Simulation summary

compound	symmetry	method	volume [A^3/atom]	experiment
Bi(IO3)2Cl	No. 5	vdW-DF3-opt2	17.7	-
GdOSe	No. 139	r2SCAN meta-GGA	19.9	-
LaTcSi	Pnma	r2SCAN meta-GGA	19.7	-
Tb3Cu4Sn4	No. 71	r2SCAN meta-GGA	20.6	-
Zr2GaGeN	No. 156	r2SCAN meta-GGA	16.1	-
B2 RhBe	-	r2SCAN meta-GGA	10.6	-
UIr2Si2	No. 129	r2SCAN meta-GGA	16.8	volume = 16.25 Å³/atom (diffraction)
K6CuBiO2	No. 65	r²SCAN+rVV10	27.7	-
La3PdAg2In3	No. 189	DFT (PBEsol)	24.3	-
cubic Rb2HfI6	-	r²SCAN+rVV10	41.9	-
ThAuSn	No. 186	r²SCAN+rVV10	24.8	-
Zr2Sb2S7	No. 12	r²SCAN+rVV10	24.9	-
NaAg2TaS4	No. 42	r²SCAN+rVV10	22.1	-
Rb2Sn2O3	No. 12	r2SCAN meta-GGA	23.3	Rb2Sn2O3 (R-3m): volume = 23.07 Å³/atom (diffraction)
ZrGeSb	No. 129	r²SCAN+rVV10	21.0	-
L12 terbium trialuminide	-	r2SCAN meta-GGA	19.1	-
DyMg3	No. 225	r2SCAN meta-GGA	24.2	volume = 24.27 Å³/atom (diffraction)
ZrTiO2	No. 174	r2SCAN meta-GGA	11.5	-
Ba4Pd11Cd2H2	No. 12	DFT (PBEsol)	19.1	-
Ca3Au2	No. 148	DFT (PBE)	28.3	-
ThRuZn	No. 62	DFT (PBEsol)	19.1	-
Ti4NbTe4	No. 87	r2SCAN meta-GGA	21.9	-
U3Fe4Ge4	No. 71	r2SCAN meta-GGA	17.7	-
tetragonal CsPb2Cl5	I4/mcm	r2SCAN meta-GGA	31.2	volume = 30.19 Å³/atom (223 K, diffraction)